Ag4PdCoSn2 (space group Pm, #6) | PBEsol | density 10.41 g/cm³ | mean distance to the nearest neighbour 2.777 Å | lattice constant a 4.809 Å | lattice constant b 4.608 Å | lattice constant c 6.005 Å | β of the conventional cell 90.35 °
ordered Mo0.5W0.5S2 (space group P-6m2, #187), +1% (0001) biaxial strain | PET-OMat-S+D3(BJ) (machine-learned potential) (remark: without LO-TO splitting) | top optical phonon 457 cm⁻¹
RuCo3Si8 (space group C2/m, #12) | PBE | volume 13.5 Å³ per atom
AuTe2I (space group Pmma, #51) | PBE | theoretical band gap 0.00 eV
In6AlP5As2 (space group R3m), +3% biaxial strain in the (0001) plane | PBEsol | strain normal to the (0001) plane -1.709 %
WSTe (space group P-6m2) | PBE+D3(BJ) | lowest optical phonon at the zone centre (negative if imaginary) 29.10 cm⁻¹
Ag3NbS4 (space group P-43m, #215) | r2SCAN | volume 27.6 Å³ per atom
EuTm2O4 (space group Pnma, #62) | PBE+U | lattice constant a 10.05 Å | lattice constant b 3.372 Å | lattice constant c 11.85 Å [expt.: a = 9.99 Å (powder X-ray diffraction, on the paper's own axes)]